At the DFT (PBEsol) level, Ta2NbN3 in P-6 shows a single-crystal elastic constant C44 of 195.8 GPa, a direction-averaged ωp of 3.252 eV, an ab-plane unscreened plasma frequency of 3.246 eV, an unscreened plasma frequency along c of 3.262 eV, a directionally averaged resistivity–mean free path product of 33.19 10⁻¹⁶ Ω m² and a basal-plane ρλ of 32.04 10⁻¹⁶ Ω m².
At the hybrid DFT (HSE06) level, greenockite (CdS) shows a computed E_gap of 2.27 eV. Experimentally, it has a band gap of 2.42 eV (wurtzite, at Γ).
At the DFT (PBEsol) level, GeS in P-6m2 shows a N(E) within ~0.2 eV of EF of 0.304 states/eV per atom, an average Fermi velocity of 7.388 10⁵ m/s, a direction-averaged ωp of 5.207 eV, an ab-plane unscreened plasma frequency of 4.876 eV, an unscreened plasma frequency along c of 5.813 eV and a directionally averaged resistivity–mean free path product of 16.20 10⁻¹⁶ Ω m².
At the DFT (PBE) level, RhPtCu2 in P4/mmm (remark: doubtful: it includes the strain energy of another functional's geometry) shows a formation energy per atom of 0.06 eV/atom.
At the DFT (PBE) level, Li2SiN2 in I4/mmm (lattice fixed to that of Li2CN2) shows a hole effective mass (harmonic mean over directions) of 1.283 m_e.
At the DFT (r2SCAN) level, NiRu2Al in F-43m shows a lowest zone-center optical phonon frequency (negative if imaginary) of 116.2 cm^-1.
According to DFT (PBEsol), InAlN2 in I-42d has a θD from the mean sound velocity of 549.0 K.
At the revPBE level, B11 TiAg in P4/nmm ((001) biaxial strain, ε = -1.5%) shows a computed E_gap of 0.00 eV.
According to DFT (PBEsol), TiCu in Pmma has a ρ_calc of 6.769 g/cm3, a mean NN distance of 2.607 Å, a lattice parameter along the a axis of 4.381 Å, a unit-cell parameter b of 2.647 Å, a unit-cell parameter c of 4.714 Å and a ⟨dNN⟩ (Ti site, 12-fold coordination) of 2.697 Å. When TiCu (amorphous) is measured, the density is 6.25 g/cm³.
According to DFT (r2SCAN), TiMoN in I41md has a volume of 12.0 Å^3/atom.
According to DFT (PBEsol), YScAlN3 in P3m1 ((0001) biaxial strain, ε = -3%) has an out-of-plane strain ε⊥ for the (0001) orientation of 1.366 %.
At the DFT (r2SCAN) level, HfTa3Al2C2 in P3m1 (remark: without LO-TO splitting) shows a maximum zone-center phonon frequency (no LO-TO splitting) of 654 cm^-1.
At the DFT (PBEsol) level, rock-salt NaBr in Fm-3m shows a volume of 26.1 Å^3/atom. In the lab, NaBr (Fm-3m) shows a volume of 26.64 Å³/atom (diffraction).
According to DFT (PBEsol), cubic Laves phase LaAl2 has a lattice parameter along the a axis of 8.062 Å, a ρ_calc of 4.889 g/cm3 and a mean NN distance of 3.014 Å. Measurements on it find a = 8.125 Å (C15) and a density of 4.74 g/cm³ (X-ray density).
At the AM05 level, CsCl-type ZrOs shows a direction-averaged ωp of 5.185 eV, a directionally averaged resistivity–mean free path product of 16.84 10⁻¹⁶ Ω m², a VRH Poisson's ratio of 0.296, an aggregate compressional wave velocity VP of 5.208 km s⁻¹, a speed of sound (shear waves, polycrystal) of 2.803 km s⁻¹ and a θD from the mean sound velocity of 361.9 K.
At the DFT-LDA level, antifluorite Na2Se in Fm-3m shows a volume of 24.5 Å^3/atom. In experiments on it, the volume is 26.31 Å³/atom (diffraction).
According to DFT (r2SCAN), WTa2Pt in P4/mmm has a single-crystal elastic constant C13 of 227.9 GPa, a single-crystal elastic constant C33 of 335.4 GPa, a single-crystal elastic constant C44 of 107.6 GPa, a direction-averaged ωp of 4.988 eV, an ab-plane unscreened plasma frequency of 4.966 eV and an unscreened plasma frequency along c of 5.032 eV.
According to PET-MAD-S 1.6 (machine-learned potential), antifluorite Li2S in Fm-3m (-1.5% biaxial strain in the (110) plane) (remark: without LO-TO splitting) has a maximum zone-center phonon frequency (no LO-TO splitting) of 392 cm^-1. Measurements on unstrained Li2S (Fm-3m) find a highest zone-centre phonon of 373 cm⁻¹ (powder, Raman spectroscopy).
At the DFT (r2SCAN) level, ordered Mo0.5W0.5Si2 in Cmmm shows a volume of 13.4 Å^3/atom.
According to DFT (PBEsol), TiTaVC3 in I4mm has a N(E) within ~0.2 eV of EF of 0.434 states/eV per atom, an isotropic shear modulus μ (Hill approximation) of 218.0 GPa, a modulus of elasticity (Hill average) of 529.3 GPa, a single-crystal elastic constant C11 of 593.3 GPa, a single-crystal elastic constant C12 of 211.8 GPa and a single-crystal elastic constant C13 of 124.8 GPa.
According to DFT-LDA, GaBP2 in P3m1 has a lowest zone-center optical phonon frequency (negative if imaginary) of 111.5 cm^-1.
According to DFT (PBEsol), BaAu2 in P6/mmm has a basal-plane ρλ of 19.14 10⁻¹⁶ Ω m² and a ρ0λ along c of 35.91 10⁻¹⁶ Ω m².
According to HSE06@PBE, LiInO2 in I41/amd has a computed direct band gap of 4.116 eV.
According to WC, Ta in Im-3m has a N(E) within ~0.2 eV of EF of 1.312 states/eV per atom and an average Fermi velocity of 6.119 10⁵ m/s.